Computed values

optB88-vdW predicts that rock-salt ScBi (space group Fm-3m) has a V/N of 27 Å³ per atom.
r²SCAN gives GaScAl₂O₆ (space group Pmma) (Pmma ordered phase, 67% dissimilar pairs) a V/N of 9 Å³ per atom.
SevenNet-0 (machine-learned potential) predicts that Sn₂Si₃Ge₅ (space group Imm2) (+3% [010] uniaxial strain) has a V/N of 25 Å³ per atom.
GGA-PBE predicts that CaZn2Sb2 (space group P-3m1) has a V/N of 26 Å³ per atom. As measured, it has a volume of 25.50 Å³/atom (diffraction).
DFT-LDA predicts that ZrCo6Ge6 (space group P6/mmm) (-0.8% biaxial strain in the (11-20) plane) has a V/N of 12 Å³ per atom. In the lab, unstrained ZrCo6Ge6 (P6/mmm) shows a volume of 13.32 Å³/atom (diffraction).
r²SCAN predicts that Ga₅InN₆ (space group P3m1) (+1% equibiaxial strain in (0001)) has a V/N of 12 Å³ per atom.
GGA-PBEsol gives HfSnS4 (space group Imma) a V/N of 23 Å³ per atom.
DFT-LDA predicts that TaVO₅ (space group Pm) (at a pressure of 9 GPa) has a V/N of 11 Å³ per atom. When TaVO5 (Pnma) at ambient pressure is measured, the volume is 16.19 Å³/atom (diffraction).
PW91 gives SrGe₂Si₂ (space group P3̄m1) a V/N of 24 Å³ per atom.
GGA-PBE predicts that RbZn₂AsSe (space group I4̄m2) has a V/N of 30 Å³ per atom.
GGA-PBEsol gives Fe2O3 (space group R-3c) a V/N of 8 Å³ per atom. In the lab, Fe2O3 (C2/c) shows a volume of 10.07 Å³/atom (293 K, diffraction).
PET-MAD-S 1.6 (machine-learned potential) predicts that InGaAsSb (space group R3m) (-3% equibiaxial strain in (0001)) has a V/N of 28 Å³ per atom.